DFT (LDA) run on MoS4W (P-6m2), +3% biaxial strain in the (0001) plane, other dimensions held finished: strain energy = 27.21 meV per atom, average in-plane normal stress (+ tensile, − compressive) = 8.340 GPa
DFT (PBEsol) run on Mn2Ni4ZnGe (C2/m), -1.2% uniaxial strain along [001] finished: average DOS within approximately ±0.2 eV of the Fermi level = 0.464 states/eV per atom, spin polarisation of the electronic states near the Fermi level = 4.77 %, largest atomic spin magnetic moment = 3.203 μ_B, strain energy = 0.572 meV per atom, σ_uniaxial (tensile > 0) = -1.398 GPa
DFT (LDA) run on BInP2 (P-3m1) finished: average DOS within approximately ±0.2 eV of the Fermi level = 0.233 states/eV per atom
rSCAN run on Br2KNa (P-3m1) finished: mh* (harmonic average over directions) = 1.189 mₑ
PW91 run on BiClHf, ultrathin sheet, +2% biaxial strain in its plane (remark: doubtful) finished: strain energy = 6.730 meV per atom
DFT (PBE) run on AlCr4CuS8 (F-43m), +0.5% biaxial strain in the (111) plane finished: volume per atom = 17.8 Å3/atom
r2SCAN+D3(BJ) run on ReSe3TeW (P3m1), at 6 GPa finished: volume per atom = 19.8 Å3/atom
DFT (PBE) run on Co3Fe4Pt (P4/mmm) (remark: doubtful: it includes the strain energy of another functional's geometry) finished: E_form = -0.07 eV/atom
DFT (r2SCAN) run on K2AgFeF6 (Fm-3m), +2% uniaxial strain along [111] (remark: not the ground state) finished: largest atomic spin magnetic moment = 4.234 μ_B
DFT (PBEsol) run on rubidium chloride (RbCl) (Pm-3m) (remark: without LO-TO splitting) finished: highest-frequency Γ mode without LO–TO splitting = 100 cm-1 [experiment: RbCl (Fm-3m): highest zone-centre phonon = 118 cm⁻¹ (film, far-infrared transmission)]
WC run on La4SSe3 (Pm-3m) (remark: doubtful) finished: average DOS within approximately ±0.2 eV of the Fermi level = 0.633 states/eV per atom
PET-MAD-S 1.6 (machine-learned potential) run on Ge2S5Sb2, ultrathin sheet finished: E_form = -0.21 eV/atom
DFT (LDA) run on AuCdLiSn (F-43m) finished: average DOS within approximately ±0.2 eV of the Fermi level = 0.239 states/eV per atom
DFT (PBE) run on AsCaCo6Sb3 (P-6m2) finished: cell parameter a = 7.173 Å, lattice parameter c = 3.807 Å
DFT (PBEsol) run on BiZn (Pbca), +4.5% biaxial strain in the (001) plane, other dimensions held finished: mean distance to the closest neighbouring atom = 2.744 Å, smallest first-neighbour distance of bismuth = 2.813 Å, first-shell Bi bond distance (max.) = 3.061 Å
mBJ run on GeN8Si5 (Pm) finished: theoretical direct band gap = 5.543 eV
SevenNet-l3i5+D3(BJ) (machine-learned potential) run on copper diphosphide (CuP2) (P2_1/c), +1% biaxial strain in the (010) plane, other dimensions held finished: strain energy = 2.163 meV per atom, average in-plane normal stress (+ tensile, − compressive) = 2.192 GPa
DFT (PBE) run on Ga2HfMo2Sc (Amm2), -1.5% uniaxial strain along [010] finished: theoretical energy gap = 0.00 eV
DFT (PBEsol) run on ZrTiO4 (I-4m2), -1.2% uniaxial strain along [110] finished: volume per atom = 12.7 Å3/atom
DFT (PBE) run on LiInOTe (Pmm2), -2.25% biaxial strain in the (001) plane finished: lowest zone-center optical phonon frequency (negative if imaginary) = 58.23 cm-1
DFT (PBE) run on MoO6W (P2_1), +2% uniaxial strain along [100] (remark: doubtful) finished: effective mass of electrons = 0.43 mₑ
DFT (PBE) run on GeTi (P6_3/mmc) (remark: doubtful) finished: average DOS within approximately ±0.2 eV of the Fermi level = 0.443 states/eV per atom
PBE0@PBE run on GaAlO3 (Cm), -1.6% biaxial strain in the (100) plane finished: theoretical direct band gap = 6.012 eV [experiment: GaAlO3 (alloy, R-3c): band gap = 6.45 eV (film, XPS energy-loss onset)]
DFT (PBE) run on molybdenum(IV) sulfide (MoS2), ultrathin sheet, -1.5% uniaxial strain along a shortest lattice vector finished: lowest zone-center optical phonon frequency (negative if imaginary) = 276.2 cm-1
LAK run on cobalt ferrite (CoFe2O4) (Fd-3m), +1.5% biaxial strain in the (001) plane, other dimensions held (remark: doubtful) finished: strain energy = -176.5 meV per atom, average in-plane normal stress (+ tensile, − compressive) = 5.694 GPa
PBE+U run on SrMn3Ir4O12 (Im-3) finished: E_form = -1.61 eV/atom
DFT (PBE) run on AgNaO (P-42m) finished: volume per atom = 19.7 Å3/atom [experiment: AgNaO (I-4m2): volume = 17.37 Å³/atom (diffraction)]
DFT (r2SCAN) run on AuCl6Li5 (C2/m) finished: theoretical energy gap = 3.59 eV
DFT (r2SCAN) run on Ca2In2O5 (Ima2) finished: effective mass of electrons = 0.35 mₑ
SCAN run on Bi2FeLaO6 (R3) finished: theoretical energy gap = 1.89 eV
DFT (PBEsol) run on AgAl2CuS4 (I-4) finished: lowest zone-center optical phonon frequency (negative if imaginary) = 54.16 cm-1
r2SCAN+D3(BJ) run on MoSeTe (P-3m1) finished: crystallographic density Dx = 7.323 g/cm3, mean distance to the closest neighbouring atom = 2.598 Å, cell parameter a = 3.418 Å, lattice parameter c = 13.56 Å, mean distance d_avg of the 6 nearest atoms from the Mo site = 2.625 Å